DFT results

compound & space group & case & observed & theory & remark & result \\
\hline
MgAgAs-type TiPtGe & - & uniaxial [110] strain of +0.75% & - & HSE06 & - & calculated smallest valence-to-conduction band gap at the same k-point 2.541 eV; m$_{h}$* (harmonic average over directions) 0.583 m_e; energy relative to the unstrained structure 0.611 meV atom⁻¹; longitudinal stress in uniaxial tension (+) or compression (−) 1.511 GPa \\
ZrFe$_{2}$Sn & Fm$\bar{3}$m, no. 225 & - & - & r²SCAN & - & VRH Poisson's ratio 0.239; longitudinal sound velocity v$_{l}$ (polycrystalline) 6.186 km/s; v$_{t}$ (polycrystal) 3.622 km/s; Debye temperature from elastic constants 486.0 K \\
GdSnO & P4/nmm, no. 129 & - & - & optB86b-vdW+U & - & density of electronic states g(E) within roughly 0.2 eV on either side of the Fermi level 0.203 states/eV per atom; spin polarization P close to the Fermi level -0.11 %; maximum local spin moment 6.851 Bohr magnetons \\
Nb2Ni & Cmmm & Amm2 order & - & r2SCAN+rVV10 & - & atomic volume 15 Å³ per atom \\
Ti$_{3}$Nb$_{3}$Pb$_{2}$ & R32, no. 155 & - & - & HSE06 & doubtful: it includes the strain energy of another functional's geometry & formation energy per atom -0.1 eV per atom \\
Mn$_{3}$Si & P6$_{3}$/mmc, no. 194 & 120-degree spin ordering & Mn3Si (Fm-3m): ordered moment = 0.19 μB (single crystal, for Mn, single-crystal neutron diffraction) & HSE06 & - & density of electronic states g(E) within roughly 0.2 eV on either side of the Fermi level 0.177 states/eV per atom; maximum local spin moment 3.221 Bohr magnetons \\
PuRu$_{2}$Si$_{2}$ & Fmmm, no. 69 & +1.2% (001) biaxial strain & - & PBEsol+SOC & not the ground state & magnetic moment 0.0 μB per atom \\
NaLaRuH$_{6}$ & F$\bar{4}$3m, no. 216 & - & - & GGA-PBEsol & - & second-order elastic constant C$_{44}$ 34.45 GPa; VRH Poisson's ratio 0.259; longitudinal sound velocity v$_{l}$ (polycrystalline) 4.832 km/s; v$_{t}$ (polycrystal) 2.755 km/s; Debye temperature from elastic constants 417.0 K \\
K$_{2}$TeO$_{2}$F$_{4}$ & I4/m, no. 87 & - & - & r²SCAN & - & electron band mass 0.90 m_e \\
SnGeSe$_{2}$ & Pmmm, no. 47 & - & - & GGA-PBEsol & - & total energy with respect to the C2/m-ordered phase 22.57 meV atom⁻¹ \\
ScHfTaO$_{6}$ & P$\bar{3}$1c, no. 163 & -1.5% (0001) biaxial strain & - & ωB97X & - & calculated smallest valence-to-conduction band gap at the same k-point 10.69 eV \\
AgHg2GaTe4 & I-42m & - & - & PBEsol+D3(BJ) & - & atomic volume 32 Å³ per atom \\
V$_{3}$Ta$_{2}$Al & P4/mmm, no. 123 & using the V$_{3}$W$_{2}$Al cell parameters & - & HISS+SOC & - & calculated bandgap energy 0.0 eV \\
Cr2Te2BrI & Pmm2 & spins alternating (010) planes & - & LDA & - & magnetic moment 0.0 μB per atom \\
Sn2BiGaSe2S3 & Cm & on the lattice of Sn2BiSbSe2S3 & - & HSE06 & - & strong-absorption onset (α = 10 μm⁻¹) 1.876 eV; reflectivity at 589 nm 45.26 %; index of refraction at 589 nm 4.972; extinction coefficient at 589 nm 0.819; index of refraction at 193 nm 1.334; extinction coefficient at 193 nm 2.029 \\
Pt$_{3}$Pd$_{2}$Cu & P$\bar{3}$m1, no. 164 & pressure: 9 GPa & - & LDA & - & atomic volume 14 Å³ per atom \\
BaEuAg2Cu2Ge4 & C222 & -1% uniaxial strain along [001] & - & GGA-PBEsol & - & density of electronic states g(E) within roughly 0.2 eV on either side of the Fermi level 0.747 states/eV per atom; spin polarization P close to the Fermi level 55.40 %; maximum local spin moment 6.741 Bohr magnetons; energy relative to the unstrained structure 0.457 meV atom⁻¹; longitudinal stress in uniaxial tension (+) or compression (−) -0.774 GPa \\
Tl$_{2}$TiFCl$_{4}$ & P4/mmm, no. 123 & - & - & SevenNet-l3i5 (machine-learned potential) & - & lowest zone-center optical phonon frequency (negative if imaginary) 19.93 1/cm \\
pyrochlore La$_{2}$Sn$_{2}$O$_{7}$ & - & sheared by +1.5% between the [001] and [110] axes & unstrained La2Sn2O7 (pyrochlore, Fd-3m): band gap = 4.3 eV & HSE06 & - & calculated smallest valence-to-conduction band gap at the same k-point 4.481 eV; energy relative to the unstrained structure 0.873 meV atom⁻¹; tangential stress 1.364 GPa \\
InAl5As5Sb & Cm & on the lattice of InAl5P5Sb & - & GGA-PBEsol & - & calculated smallest valence-to-conduction band gap at the same k-point 0.913 eV \\
wurtzite-derived Mg$_{2}$PN$_{3}$ & - & uniaxial [001] strain of +0.75% & - & r²SCAN & - & strong-absorption onset (α = 10 μm⁻¹) 5.672 eV; reflectivity at 589 nm 11.52 %; index of refraction at 589 nm 2.027; extinction coefficient at 589 nm 0.000; index of refraction at 193 nm 2.712; extinction coefficient at 193 nm 0.501 \\
NbPdTe$_{4}$ & Cm, no. 8 & - & - & rev-vdW-DF2 & - & density of electronic states g(E) within roughly 0.2 eV on either side of the Fermi level 0.577 states/eV per atom \\
LaY$_{2}$In$_{3}$Se$_{6}$ & C2/c, no. 15 & - & - & HSE06 & - & relative energy vs. the C2/m ordering with 67% heteroatomic pairs -0.467 meV atom⁻¹ \\
Ca2Al3GaB4O14 & R3 & - & - & HSE06 & - & calculated bandgap energy 6.4 eV \\
BeCdHgTe$_{3}$ & Cm, no. 8 & - & - & r²SCAN & - & calculated smallest valence-to-conduction band gap at the same k-point 1.091 eV \\
Cd3In & Pm-3m & +0.8% biaxial strain in the (001) plane & - & GGA-PBEsol & doubtful & energy relative to the unstrained structure 0.151 meV atom⁻¹ \\
Se & Pm$\bar{3}$m, no. 221 & - & Se (P21/c): volume = 29.25 Å³/atom (150 K, diffraction) & r²SCAN & - & atomic volume 22 Å³ per atom \\
OsNi$_{4}$ & Immm, no. 71 & - & - & GGA-PBEsol & doubtful: the average over energy may be far from the value at the Fermi level itself, and can even change the other way & density of electronic states g(E) within roughly 0.2 eV on either side of the Fermi level 1.202 states/eV per atom \\
AgNa$_{2}$Cl$_{3}$ & P$\bar{3}$m1, no. 164 & - & - & r²SCAN & - & shear modulus (VRH average) 13.42 GPa; VRH Young's modulus 35.62 GPa; second-order elastic constant C$_{11}$ 52.74 GPa; second-order elastic constant C$_{12}$ 23.96 GPa; second-order elastic constant C$_{13}$ 27.00 GPa \\
Sc3ZrRu4 & C2/m & - & - & r²SCAN & - & atomic volume 17 Å³ per atom \\
KCuSe & P4/nmm, no. 129 & - & - & WC & - & electron band mass 0.11 m_e \\
In$_{4}$Ga$_{2}$N$_{3}$As$_{3}$ & P3m1, no. 156 & +0.75% (0001) biaxial strain & - & PET-OMat-S (machine-learned potential) & - & atomic volume 21 Å³ per atom \\